Computed values

formula	space group	case	functional	remark	result	measured
ScCl₃	-	atomically thin sheet	PBE	-	IP 8.21 eV	-
α-Ti	-	(101̄0) face, slab thickness = 10.1 Å	LDA	-	E_vac − E_F 3.91 eV	Ti (P63/mmc): work function = 4.1 eV (photoelectric)
monoclinic ordered MgCd₀.₅Zn₀.₅SO	No. 6	-	PBEsol	doubtful	relative permittivity ε_r (electronic contribution, averaged over directions) 5.017; n_∞ (orientational average) 2.240	-
BiSbSe3	R3m	sheet, 1 layer	PBE+D3(BJ)	doubtful	E_vac − E_CBM 4.89 eV	-
rock-salt NaF	-	sodium-site lithium (Li_Na), 1 in every 16 substituted	PBE	doubtful: it includes the strain energy of another functional's geometry	substitutional energy -0.14 eV	-
Ga2TeSe	R-3m	(11-20) surface, 4.0 Å film	PBE+D3(BJ)	doubtful: it includes the strain energy of another functional's geometry	γ_surf 0.41 J m-2	-
CrSi2-type TaGe₂	-	(0001) face, slab thickness = 9.1 Å	PBE	-	average distance from each atom to its closest neighbor 2.618 Å; z_max − z_min of the slab's atomic positions 7.290 Å; separation of the closest pair of atoms 2.568 Å	-
monoclinic ordered Sn₀.₅Si₀.₅O₂	No. 7	-	MACE-MPA-0+D3(BJ) (machine-learned potential)	-	VRH shear modulus G 14.72 GPa; Young's modulus (Voigt–Reuss–Hill average) 33.93 GPa; ν_VRH 0.153; polycrystalline P-wave velocity 3.254 km/s; polycrystalline transverse sound velocity 2.083 km/s; Debye temperature from elastic constants 263.9 K	-
Cs2O	R-3m	(11-20) surface, 4.3 Å film	PBE	-	IP 2.09 eV	-
MgZn3O4	P3m1	(11-20) surface, 8.2 Å film	HSE06@PBE	-	E_vac − E_CBM 3.99 eV	-
hexagonal NbW₂CN₂	No. 187	tungsten-site tantalum (Ta_W), biaxially strained by -2.4% in the ordered crystal's own (0001) plane, 1 out of 8	PBEsol	-	substitutional energy -1.48 eV	-
monoclinic CaV₂O₆	No. 12	(010) face, slab thickness = 5.5 Å	PBE	-	calculated band-gap energy 2.76 eV	-
IrO2	P42/mnm	N substituting for O, 1 in 16	r2SCAN	-	lattice parameter along the a axis 4.510 Å; c-axis lattice parameter 3.174 Å; mean distance between the dopant and its 3 nearest neighbours 1.927 Å; volumetric strain based on volume per atom -0.006 %	-
hexagonal WTiS₂Te₂	No. 187	-	PBE+D3(BJ)	-	lattice parameter along the a axis 3.253 Å; c-axis lattice parameter 13.45 Å	-
monoclinic ordered HgSe₀.₂₅S₀.₂₅Te₀.₅	No. 6	-	PET-OMat-S (machine-learned potential)	-	volume per atom 32.9 A^3/atom	-
monoclinic MnFeS₂O₈	No. 12	-	PBE	-	maximum atom-resolved spin moment 4.532 μ_B; E_mix (ref. MnSO₄ and FeSO₄, both Cmcm) -1.627 meV atom⁻¹	-
monoclinic MgSiO₃	No. 12	-	PBEsol	-	VRH shear modulus G 69.48 GPa; Young's modulus (Voigt–Reuss–Hill average) 183.6 GPa; ν_VRH 0.322; polycrystalline P-wave velocity 8.518 km/s; polycrystalline transverse sound velocity 4.369 km/s	MgSiO3 (Ca-poor pyroxene): shear modulus = 76 GPa; MgSiO3 (enstatite, Pbca): Poisson's ratio = 0.22; MgSiO3 (perovskite, Pnma): longitudinal speed of sound = 10.93 km/s (isotropic aggregate value), transverse speed of sound = 6.69 km/s (298 K, isotropic average); MgSiO3 (phase not stated): Young's modulus = 90 GPa (ceramic)
orthorhombic ordered Ta₀.₅Nb₀.₅As₀.₅P₀.₅	No. 44	(010) face, slab thickness = 5.1 Å	PBEsol	-	E_vac − E_F 4.47 eV	-
tetragonal CuBiOTe	No. 129	(100) face, slab thickness = 4.1 Å	PBE	-	electronic density of states near the Fermi level (within about 0.2 eV) 0.139 states/eV per atom	-
BaNi2As2	C2/m	(001) surface, 7.8 Å film	PBEsol	-	γ_surf 0.73 J m-2	-
orthorhombic Ba₂SiO₄	-	-	HSE03	-	calculated maximum bandgap in the neighbourhood of the Fermi energy 6.210 eV; calculated energy of the lowest unoccupied state relative to the highest occupied state 6.210 eV	-
trigonal ordered Ga₀.₅Al₀.₅N	No. 156	gallium-site zinc (Zn_Ga) (site 2 of 4), 25% Zn doping	PBE	-	lattice parameter along the a axis 3.170 Å; c-axis lattice parameter 20.66 Å; mean distance between the dopant and its 4 nearest neighbours 2.005 Å; volumetric strain based on volume per atom 0.364 %	-
TiNiSi4	R-3m	(11-20) surface, 3.6 Å film	r2SCAN	-	γ_surf 1.55 J m-2	-
alpha-MoO₃	No. 62	atomically thin sheet, thickness of 2 layers	HSE06@PBE	-	calculated smallest valence-to-conduction band gap at the same k-point 4.177 eV	MoO3 (orthorhombic alpha-MoO3, Pnma): smallest direct gap = 3.2 eV (nanostructure, diffuse reflectance spectroscopy)
trigonal ordered Mg₀.₅Cd₀.₂₅Zn₀.₂₅O	No. 156	-	r2SCAN	-	min. optical phonon freq. at Γ (imag. as negative) 55.86 1/cm	-
TaMoCN	P3m1	neutral Ta vacancy, 36-atom cell, from the pure elements	SevenNet-l3i5 (machine-learned potential)	-	formation enthalpy 1.59 eV	-
rhombohedral CdSiAs₂	No. 160	-	PET-OMat-S (machine-learned potential)	without LO-TO splitting	highest optical phonon frequency at Γ 381 1/cm	-
HfVO4	Cmmm	(100) surface, 6.5 Å film	PBE	-	maximum atom-resolved spin moment 1.151 μ_B	-
orthorhombic ordered Cd₀.₇₅Zn₀.₂₅S₀.₅Te₀.₅	No. 35	zinc-site gallium (Ga_Zn), 1 in every 4 substituted	PBEsol	-	substitutional energy 0.90 eV	-
orthorhombic TaW₂	No. 69	(001) face, slab thickness = 13.6 Å	PBE	-	average distance from each atom to its closest neighbor 2.736 Å; z_max − z_min of the slab's atomic positions 11.27 Å; separation of the closest pair of atoms 2.722 Å	-
AgCu7O4	C2/m	neutral Cu vacancy (site 4 of 4), 36-atom cell	PBEsol	-	mean outward displacement of first-shell atoms from the defect site -0.113 Å; largest displacement of a host atom 0.146 Å	-
zinc-blende SnC	No. 216	(110) face, H-terminated 7.2 Å slab	HSE06@PBE	-	calculated band-gap energy 2.92 eV	-